Simulation summary

| Compound | Symmetry | Case | Method | Remark | Result | measured |
|---|---|---|---|---|---|---|
| Co3CrLa2P4 | P-4m2 | - | DFT-r2SCAN | doubtful | mass per unit volume 6.674 g/cm3; nearest-neighbor distance averaged over all atoms 2.480 Å; lattice parameter along the a axis 4.078 Å; c lattice constant 9.434 Å; average distance from the Co site to its first coordination shell 2.332 Å | - |
| YSeF | C2/m | - | r2SCAN+D3(BJ) | - | ΔHf -3.18 eV per atom | - |
| Al2BeP2 | P6_3/mmc | - | DFT-r2SCAN | - | calculated bandgap energy 0.00 eV | - |
| CdPb3S4 | R-3m | constrained to the Pb3CdSe4 lattice | GW (G0W0 from r2SCAN) | - | calculated smallest direct gap 1.246 eV | - |
| PtMnO4 | C2/m | - | BEEF-vdW | - | net magnetic moment μ 0.50 Bohr magnetons per atom | - |
| RuNiSmGe2 | I-4m2 | - | PBEsol+U | doubtful: the cell isn't fully relaxed | atomic volume 17.6 Å³ per atom | - |
| Mn3Si | Pm-3n | P = 8 GPa | DFT-HSE06 | doubtful: the cell isn't fully relaxed | atomic volume 11.2 Å³ per atom | Mn3Si (Fm-3m) at ambient pressure: volume 11.67 Å³/atom (diffraction) |
| HgCs2F6 | Fm-3m | - | DFT-r2SCAN | - | lattice parameter along the a axis 9.075 Å; mass per unit volume 5.157 g/cm3; nearest-neighbor distance averaged over all atoms 2.345 Å | - |
| Li3AgLu4Te8 | P-3m1 | - | PET-OMat-S (machine-learned potential) | - | ΔHf -1.16 eV per atom | - |
| Pb4GeS5 | I4 | -1.6% biaxial strain parallel to (001) | DFT-PBEsol | - | median photon energy of the optical transitions 2.464 eV; E(ε) − E(0) 6.758 meV atom⁻¹; average in-plane stress (tensile positive) -2.707 GPa | - |
| Sn3ReS6Se2 | Pm | - | DFT (LDA) | - | D(E) averaged from about 0.4 eV below to about 0.4 eV above EF 0.337 states/eV per atom; spin polarization P close to the Fermi level 2.05 %; maximum atom-resolved spin moment 0.360 μB | - |
| TiZr3S4Se4 | P3m1 | at 1 GPa | rev-vdW-DF2 | - | D(E) averaged from about 0.4 eV below to about 0.4 eV above EF 0.269 states/eV per atom | - |
| Tl2GeTe | I-42d | - | PET-OMat-S (machine-learned potential) | - | lowest zone-center optical phonon frequency (negative if imaginary) 24.80 cm⁻¹ | - |
| Pt2ScGe | Cmcm | - | HSE03 | - | calculated bandgap energy 0.00 eV | - |
| HfPo | P63/mmc | - | PET-MAD-S 1.6 (machine-learned potential) | - | stiffness matrix element C44 43.97 GPa; ν_VRH 0.261; isotropic aggregate VP 3.473 km s⁻¹; transverse sound velocity vt of the polycrystalline aggregate 1.975 km s⁻¹; Debye characteristic temperature from elastic data 221.3 K | - |
| SnTi | P6_3/mmc | - | DFT-r2SCAN | doubtful | average vF 2.515 10⁵ m/s | - |
| ZrNbCAs | P-3m1 | P-3m1 order with 15% unlike pairs | r2SCAN-L | doubtful: it includes the strain energy of another functional's geometry | ΔHf -0.91 eV per atom | - |
| HfMgTe2 | P6_3/mmc | - | PET-OMat-S (machine-learned potential) | - | lowest zone-center optical phonon frequency (negative if imaginary) 41.10 cm⁻¹ | - |
| In2Co3 | P4/mmm | - | MACE-MPA-0 (machine-learned potential) | - | lowest zone-center optical phonon frequency (negative if imaginary) 61.47 cm⁻¹ | - |
| CoIr2Fe | Pmmn | - | SevenNet-0 (machine-learned potential) | - | atomic volume 12.8 Å³ per atom | - |
| SiO2 | C2/m | - | DFT-HSE06 | - | lattice parameter along the a axis 12.86 Å; length of lattice vector b 2.665 Å; c lattice constant 4.271 Å; mass per unit volume 4.094 g/cm3; nearest-neighbor distance averaged over all atoms 1.764 Å; angle β between the conventional lattice vectors a and c 92.30 deg | SiO2 (amorphous, fused quartz): density 2200 kg/m³ (298 K) |
| RbKCdO2 | I4mm | -1.5% biaxial strain in the (001) plane | DFT-HSE06 | - | out-of-plane strain normal to (001) 0.859 % | - |
| CuN3 | I4_1/amd | P = 8 GPa | r2SCAN+rVV10 | - | change in cell volume -13.16 % | - |
| Mn2MgGeO6 | R3 | - | DFT-PBEsol | not the ground state; doubtful: the gap is so narrow that the bands may be crossed or inverted | calculated bandgap energy 0.09 eV | - |
| Sn2La2O7 | Fd-3m | under uniaxial strain of -3% in the [001] direction | DFT-PBEsol | - | hole effective mass mh* harmonically averaged over directions 0.975 m0; E(ε) − E(0) 7.803 meV atom⁻¹; uniaxial stress (tension positive) -5.878 GPa | - |
| ZnNiBa6 | P-31c | - | DFT-PBEsol | - | calculated bandgap energy 0.00 eV | - |
| Ga3In3PSb5 | Pmm2 | - | PET-MAD-S 1.6 (machine-learned potential) | - | atomic volume 24.7 Å³ per atom | - |
| ZnMg4S5 | R3m | - | PET-OMAD-S (machine-learned potential) | - | arithmetic mean of the Voigt and Reuss shear moduli 19.30 GPa; E_VRH 52.19 GPa; stiffness matrix element C11 90.90 GPa; stiffness matrix element C12 45.08 GPa; stiffness matrix element C13 39.86 GPa; stiffness matrix element C33 99.43 GPa | - |
| AgRbCs2F6 | Fm-3m | - | DFT-PBEsol | - | atomic volume 20.4 Å³ per atom | - |
| MnNbTa | Imma | FM spin arrangement | DFT-r2SCAN | - | calculated bandgap energy 0.00 eV | - |
| MnNi6Hg | P4/mmm | - | SevenNet-l3i5 (machine-learned potential) | without LO-TO splitting | highest-frequency Γ mode without LO–TO splitting 235 cm⁻¹ | - |
| MoMn2N | P-6m2 | - | N12 | - | atomic volume 10.3 Å³ per atom | - |